{"compound": "AlRbTe2", "space_group": "I4/mcm", "system": "using the KAlTe2 cell parameters", "method": "TPSS", "calculated band gap [eV]": 1.93}
{"compound": "MgGeN2", "space_group": "R-3m", "system": "+1% uniaxial strain along [11-20]", "method": "PBEsol+D3", "calculated band gap [eV]": 2.30, "measured": "MgGeN2 (Pna21): band gap = 4.28 eV (film, optical transmittance)"}
{"compound": "D022 Pd3Nb", "system": "biaxially strained by -1.5% in the (110) plane, cell otherwise fixed", "method": "WC", "calculated band gap [eV]": 0.00}
{"compound": "FrLiHgTeSe", "space_group": "C2221", "method": "HSE06 hybrid DFT", "calculated band gap [eV]": 1.50}
{"compound": "SnHfS2Te2", "space_group": "P-3m1", "method": "optB88-vdW", "calculated band gap [eV]": 0.00}
{"compound": "Mg3BN3", "space_group": "P63/m", "method": "HSE06 hybrid DFT", "calculated band gap [eV]": 3.20}
{"compound": "ordered Ca2NCl0.5I0.5", "space_group": "P-6m2", "system": "ε_[11-20] = -3%, uniaxial", "method": "evGW@r2SCAN", "calculated band gap [eV]": 4.09}
{"compound": "1:2 ordered perovskite Ta2CaBa3O9", "method": "HSE06 hybrid DFT", "calculated band gap [eV]": 4.89}
{"compound": "In2Al2PBi3", "space_group": "P3m1", "system": "using the In2Al2PSb3 cell parameters", "method": "r2SCAN meta-GGA", "calculated band gap [eV]": 0.00}
{"compound": "AlV7", "space_group": "Cmmm", "method": "HSE06 hybrid DFT", "calculated band gap [eV]": 0.00}
{"compound": "Pd2Pt2Co", "space_group": "I4mm", "system": "using the CoPt2Ni2 cell parameters", "method": "mBEEF", "calculated band gap [eV]": 0.00}
{"compound": "chalcopyrite SnZnAs2", "method": "mBJ", "calculated band gap [eV]": 0.76, "measured": "band gap = 0.7 eV (polycrystal, thermal gap from Arrhenius slope of high-temperature conductivity)"}